Calculated properties

ordered Ga₀.₈Al₀.₂P₀.₄As₀.₆ [R3m], -1% biaxial strain in the (0001) plane; DFT (LDA) (remark: doubtful); electron effective mass 0.09 m_e
Ti₂ZrN₃ [I4/mmm], +1% biaxial strain in the (001) plane; LDA (VWN); density of states within about 0.2 eV of the Fermi level 0.389 states/eV per atom
Ta2Ru2PtCo3 [C2/m]; LDA (VWN); density of states within about 0.2 eV of the Fermi level 0.988 states/eV per atom
WTa [Cmmm]; WC; volume 16.6 Å³/atom
Ga₅VTi [Pmc2₁]; PET-OMAD-S (machine-learned potential) (remark: without LO-TO splitting); highest zone-center phonon 279 cm-1
rammelsbergite (NiAs2) [Pnnm]; DFT (LDA); density 7.406 g/cm³; mean distance to the nearest neighbour 2.309 Å; lattice constant a 4.676 Å; lattice constant b 5.702 Å; lattice constant c 3.507 Å; shortest distance from Ni to another atom 2.309 Å [experiment: density = 7.1 g/cm³ (rammelsbergite), a = 4.758, b = 5.795, c = 3.545 Å (diffraction, on the paper's own axes)]
Pb6SSe2Te3 [C2]; PET-OMAD-S (machine-learned potential); formation energy -0.44 eV/atom
ordered InP₀.₂₅As₀.₅Sb₀.₂₅ [Amm2]; MS2; calculated band gap 0.00 eV
ordered AlSb₀.₂₅As₀.₇₅ [P4̄3m], +1.5% biaxial strain in the (001) plane, other dimensions held; DFT-r2SCAN; lowest optical phonon at the zone centre (negative if imaginary) 93.61 cm⁻¹
Hf2NbCN2 [I4mm]; DFT-PBEsol; formation energy -1.46 eV/atom
NaO2 [P42/mnm]; DFT-PBEsol; density of states within about 0.2 eV of the Fermi level 1.579 states/eV per atom
Al₃Co₃TaTi [R3̄m]; DFT-r2SCAN; formation energy -0.20 eV/atom
CdCl2-type CoCl2 [R-3m], +0.8% uniaxial strain along [11-20]; LDA+U; magnetic moment 1.00 μB/atom
InYN₂ [P4/mmm], -2% biaxial strain in the (001) plane; DFT-PBEsol; volume 13.2 Å³/atom
α-quartz silica [P3₂21], +2% uniaxial strain along [1-100]; AM05; calculated band gap 5.74 eV [experiment: unstrained SiO2 (quartz, P3121): band gap = 9.0 eV (approximate)]
B2 AuZn [Pm-3m]; DFT (LDA); density of states within about 0.2 eV of the Fermi level 0.239 states/eV per atom
NiPd₂Si₆ [Immm]; DFT-PBE; density of states within about 0.2 eV of the Fermi level 0.305 states/eV per atom
W2MoS6, sheet, +4.8% uniaxial strain along a shortest lattice vector; PBE+rVV10L; calculated band gap 1.51 eV
AlGaInP₃ [Imm2]; GFN1-xTB (tight binding); shear modulus (Hill average) 32.88 GPa; Young's modulus (Hill average) 85.59 GPa; Poisson's ratio (Hill average) 0.301; Vickers hardness (empirical estimate) 4.965 GPa; longitudinal speed of sound in a polycrystal 5.638 km/s; transverse speed of sound in a polycrystal 3.005 km/s
AlGa₂Sc₃N₆ [Cm], at 16 GPa; DFT-r2SCAN; electron effective mass 0.69 m_e
AsNbO₄ [P4̄m2]; DFT-PBE; density of states within about 0.2 eV of the Fermi level 0.050 states/eV per atom
AlB2-type molybdenum diboride, +0.75% shear strain between [0001] and [11-20]; DFT-r2SCAN; density of states within about 0.2 eV of the Fermi level 0.478 states/eV per atom; mean Fermi velocity 6.656 10⁵ m/s; energy relative to the unstrained cell 0.232 meV/atom; shear stress 1.154 GPa
AlNiCoTi [P4mm]; DFT-PBE; density of states within about 0.2 eV of the Fermi level 0.971 states/eV per atom; mean Fermi velocity 2.583 10⁵ m/s
β-InSe [P63/mmc], -3% biaxial strain in the (0001) plane; DFT (LDA); hole mass (harmonic mean over directions) 0.258 m_e; energy relative to the unstrained cell 14.31 meV/atom; mean in-plane stress, positive in tension -2.855 GPa [experiment: unstrained InSe (gamma-rhombohedral, R3m): hole mass = 0.17 m_e (along c, quoted measured value from earlier work)]